First-principles data

Al2SbAs (P-4m2) by HSEsol → computed band gap Eg 1.28 eV
monoclinic MgInF₅ (C2/c) by DFT-r2SCAN → computed band gap Eg 5.58 eV
Zr3CdO (Pm-3m) by DFT-r2SCAN → computed band gap Eg 0.00 eV
tetragonal Sr₂Ca₂Bi₂O (I4/mmm) by DD-r2SCANH with spin-orbit coupling → computed band gap Eg 1.10 eV
orthorhombic CaCdO₂ (Pmma), start: HSE06 by G0W0 from HSE06 with spin-orbit coupling → computed band gap Eg 3.01 eV [measured: Cd0.5Ca0.5O (alloy, Fm-3m): optical gap = 2.83 eV]
cubic Na₃TeF (Pm3̄m) by r2SCAN+rVV10 → computed band gap Eg 3.06 eV
triclinic PtSi₃P₂ (P1) by an optimally tuned hybrid with spin-orbit coupling → computed band gap Eg 0.86 eV
orthorhombic LaAsTe (Pnma) by DFT-HSE06 → computed band gap Eg 0.43 eV
orthorhombic CuMg₂AlSe₄ (Pmn2₁) by DFT-HSE06 → computed band gap Eg 2.79 eV
La4ON2 (R-3m) by rev-vdW-DF2 → computed band gap Eg 0.00 eV
tetragonal Bi₃O₂S₃ (I4/mmm) by G0W0 with spin-orbit coupling → computed band gap Eg 0.60 eV
monoclinic Sc₂GeO₅ (C2/c) by DFT-HSE06 → computed band gap Eg 6.11 eV
pyrite-type CdS₂ by DFT-HSE06 → computed band gap Eg 2.22 eV
apatite-type strontium chlorovanadate by DFT-HSE06 → computed band gap Eg 5.59 eV
monoclinic ZrSnTe₄ (P2/m) by DFT-HSE06 → computed band gap Eg 0.00 eV
RbVO3 (Pbcm) by r2SCAN+rVV10 → computed band gap Eg 3.45 eV [measured: band gap = 3.1 eV (powder, 295 K, diffuse reflectance)]